| Compound | Space group | System | Method | Result | measured |
|---|---|---|---|---|---|
| Ta₃Te₂ | I4/mmm, no. 139 | - | r²SCAN+rVV10 | atomic volume 22.3 A^3/atom | - |
| Zn2P2Se6 | R-3 | gap: HSE06, wavelength: 589, thickness: 500 | r²SCAN+rVV10 | calculated Kane energy EP of the lowest direct interband transition 0.00 eV | - |
| KCu₂Te₂ | Pnnm, no. 58 | - | r²SCAN+rVV10 | atomic volume 29.2 A^3/atom | - |
| 3R beta-In₂Se₃ | - | - | r²SCAN+rVV10 | atomic volume 25.4 A^3/atom | volume = 27.85 Å³/atom (diffraction) |
| KReO₄ | I4₁/a, no. 88 | gap: HSE06, wavelength: 589, thickness: 500 | r²SCAN with independent particles and HSE06's gap, where absorption reaches 1 per μm | threshold energy hν for an absorption coefficient of 1 per micron 5.83 eV | - |
| Cs₄Co₃FeO₈ | Cm, no. 8 | - | r²SCAN+U | density 4.77 g cm⁻³; formation energy ΔEcp relative to the most competing phases 8 meV atom⁻¹ | - |
| Na₂NiP | P4/nmm, no. 129 | - | r²SCAN | modulus of elasticity in shear 15 GPa; Young's modulus 35 GPa | - |
| Ba₂NiNbO₆ | R3̄m, no. 166 | - | r²SCAN+U | magnetic moment per atom 0.00 Bohr magnetons per atom | - |